First-principles data

crystal & space group & system & method & result & measured \\
\hline
FeNi3B2 & Fmm2 & - & PBE & net spin moment 0.35 μB/atom & - \\
Fe$_8$PtNi$_3$ & P$\bar{3}$m1 & +1.5% uniaxial strain along [0001] & MACE-MPA-0 (machine-learned potential) & atomic volume 12.4 Å^3/atom & - \\
MgZn4O5 & I-4 & +2% biaxial strain in the (001) plane & PBE & calculated band-gap energy 1.13 eV & Zn0.8Mg0.2O (alloy, wurtzite, P63mc): optical gap = 3.75 eV (film, 300 K, nominal composition, Mg fraction 0.1725 by EDX, Tauc plot of absorption) \\
α-PbO2-type stannic oxide & - & - & HSE06@PBE & calculated band-gap energy 3.03 eV & SnO2 (Pbcn): band gap = 3.74 eV (film, optical transmission) \\